DFT results

| compound | space group | system | functional | result | experiment |
|---|---|---|---|---|---|
| C15H10O2 | P-1 | at 1 GPa | evGW0@r2SCAN | calculated E_g^dir 3.574 eV | - |
| tetragonal Y₂SiMoO₈ | I4̄ | - | RS-DDH | calculated E_g^dir 4.468 eV | - |
| Rb4KNaLi2Te4 | I-42m | on the lattice of Rb4NaAgLi2Te4 | optB86b-vdW | calculated E_g^dir 2.471 eV | - |
| triclinic C₆H₂₈N₆S₆Si₂ | P1̄ | - | DFT-HSE06 | calculated E_g^dir 4.510 eV | - |
| triclinic Zn₂HgBeTe₂Se₂ | P1 | - | DFT-HSE06 | calculated E_g^dir 1.883 eV; orientationally averaged effective hole mass (harmonic average) 0.257 m0 | - |
| tetragonal indium monotelluride | I4/mcm | under biaxial strain of -1.6% in the (100) plane | DFT-HSE06 | calculated E_g^dir 0.256 eV; strain energy E_s 2.771 meV per atom; mean in-plane normal stress in the tension-positive convention -0.850 GPa | unstrained InTe (tetragonal TlSe-type, I4/mcm): band gap = 0.4 eV (77 K, scanning tunnelling spectroscopy) |
| C8H8BrNO2 | P21 | +4.5% shear strain between [100] and [010] | r2SCAN+D3(BJ) | calculated E_g^dir 2.823 eV | - |
| Ba2ZnF6 | I4/mmm | -2% biaxial strain in the (110) plane | HLE16 | calculated E_g^dir 7.693 eV | - |